Calculated properties

1. hexagonal BaRhO3 (P6_3/mmc): TPSS (remark: doubtful) Im(ñ) at 193 nm 1.095
2. orthorhombic TlPbBr3 (Pnma): GW (G0W0@r2SCAN) calculated band-gap energy 3.50 eV
3. BaNiO3-type BaTiSe3, +2% [0001] uniaxial strain, lateral dimensions fixed: rMS-RPBEl E_strain 2.296 meV atom⁻¹, longitudinal stress in uniaxial tension (+) or compression (−) 1.556 GPa
4. orthorhombic C26H18N4Ni (Cmc2_1), under 1 GPa pressure: r2SCAN+rVV10 (remark: doubtful) lattice parameter along the a axis 20.11 Å, unit cell dimension b 12.60 Å, lattice parameter c 6.604 Å, volume change -5.471 % [experimental value: C26H18N4Ni (Cmc21): a = 20.428, b = 12.905, c = 6.973 Å (150 K, diffraction, on the paper's own axes)]
5. tetragonal Sr2B2SiO7 (P-42_1m): r2SCAN (remark: doubtful) directional harmonic mean hole mass ⟨1/mh*⟩⁻¹ 5.086 m₀
6. O (P41212): LDA average volume per atom 14.6 A^3/atom
7. CsHN2MoO9 (P21/c): PET-OMat-S (machine-learned potential) G_VRH 3.06 GPa, E_Hill 7.96 GPa, Poisson's ratio (Voigt–Reuss–Hill average) 0.302, longitudinal wave velocity of the polycrystalline aggregate 2.028 km s⁻¹, polycrystalline transverse sound velocity 1.081 km s⁻¹, Debye temperature from elastic constants 136.6 K
8. monoclinic C8H28F10N4O2Ti2 (P2_1/c), under 2.5 GPa pressure: PBEsol (remark: not the ground state) net spin moment 0.04 μB per atom
9. AgBC4PN3 (R3m), -2.4% uniaxial strain along [11-20]: r2SCAN average volume per atom 20.2 A^3/atom
10. tetragonal RhIn3 (P4_2/mnm), (110)-plane biaxial strain: +2.25%, cell clamped out of plane: r2SCAN calculated band-gap energy 0.00 eV
11. tetragonal MoIrRh3Ni3 (P-4m2): MACE-MPA-0 (machine-learned potential) elastic constant C44 132.4 GPa, Poisson's ratio (Voigt–Reuss–Hill average) 0.312, longitudinal wave velocity of the polycrystalline aggregate 5.735 km s⁻¹, polycrystalline transverse sound velocity 2.999 km s⁻¹, Debye temperature from elastic constants 421.6 K
12. triclinic C4H4GaI3N2 (P-1): HSE06+D3(BJ) calculated Eg (direct) 3.347 eV, directional harmonic mean hole mass ⟨1/mh*⟩⁻¹ 1.969 m₀
13. tetragonal Ti4MnAg3 (P4/mmm): RPA@PBEsol (remark: doubtful: it includes the strain energy of another functional's geometry) formation energy per atom -0.03 eV per atom
14. tetragonal Pt5NiSnSi2 (I-4m2): r2SCAN density 13.68 g/cm^3, mean nearest-neighbour distance 2.452 Å, lattice parameter along the a axis 3.912 Å, lattice parameter c 19.17 Å, average Sn-site bond length (8 nearest neighbors) 2.758 Å
15. tetragonal Ce2Ir3PdSi4 (P-4m2), under 2.5 GPa pressure: r2SCAN (remark: doubtful: the average over energy may be far from the value at the Fermi level itself, and can even change the other way) DOS within ~0.2 eV of EF 0.777 states/eV per atom
16. GeGaBiSe (P3m1): PET-OMat-S+D3(BJ) (machine-learned potential) incompressibility 32 GPa
17. rhombohedral CGe11Si2 (R3m): PET-OMat-S (machine-learned potential) average volume per atom 21.7 A^3/atom
18. rhombohedral NaBe4P3 (R-3m), constrained to the NaBe4As3 lattice: SCAN calculated band-gap energy 1.12 eV
19. tetragonal MgPd5Ag2 (I4/mmm): PET-MAD-S 1.6 (machine-learned potential) elastic constant C44 71.85 GPa, Poisson's ratio (Voigt–Reuss–Hill average) 0.363, longitudinal wave velocity of the polycrystalline aggregate 4.086 km s⁻¹, polycrystalline transverse sound velocity 1.895 km s⁻¹, Debye temperature from elastic constants 254.2 K
20. orthorhombic CrRu2MgZn (Pmmn), +0.75% biaxial strain parallel to (100): r2SCAN+SOC DOS within ~0.4 eV of EF 0.688 states/eV per atom
21. tetragonal PuGa (I4/mmm), +2.25% [110] uniaxial strain, lateral dimensions fixed: PBEsol DOS within ~0.2 eV of EF 2.338 states/eV per atom, spin polarisation near the Fermi level 81.92 %, largest on-site spin moment 5.268 μB, E_strain 3.366 meV atom⁻¹, longitudinal stress in uniaxial tension (+) or compression (−) 2.522 GPa
22. orthorhombic Li2SiO3 (Cmc2_1): PBEsol longest O–X distance (X = first-shell neighbor) 1.694 Å
23. hexagonal Y2Ir6Al3B (P-6m2): HSE06 average volume per atom 16.0 A^3/atom
24. NiAs-type AlAs (P6_3/mmc), -1% biaxial strain parallel to (0001): r2SCAN+D3(BJ) DOS within ~0.2 eV of EF 0.170 states/eV per atom, average vF 6.663 10⁵ m/s, E_strain 1.841 meV atom⁻¹, average in-plane stress (σxx + σyy)/2 (tensile > 0) -1.697 GPa
25. tetragonal Hf4CuAl (P4/mmm): AM05 (remark: doubtful: it includes the strain energy of another functional's geometry) formation energy per atom -0.18 eV per atom
26. orthorhombic RbLi2BrCl2 (Immm): r2SCAN+rVV10 average volume per atom 23.9 A^3/atom
27. trigonal V3MnAl2C2 (P3m1): PET-OMat-S (machine-learned potential) formation energy per atom -0.47 eV per atom
28. monoclinic C2N4O4Te3 (C2/c): HSEsol calculated Eg (direct) 1.291 eV
29. trigonal CsK4LiBi2 (P3m1): optPBE-vdW DOS within ~0.2 eV of EF 0.416 states/eV per atom
30. trigonal ordered Ta0.25Nb1.75N (P3m1): mBEEF (remark: doubtful: it includes the strain energy of another functional's geometry) formation energy per atom -0.81 eV per atom
31. tetragonal NaAg3HfS4 (P-42m): MS0 (remark: doubtful: it includes the strain energy of another functional's geometry) total energy with respect to the P-43m-ordered phase 141.9 meV atom⁻¹
32. rhombohedral InSbSeTe2 (R3m), under 8 GPa pressure: TPSS calculated band-gap energy 0.00 eV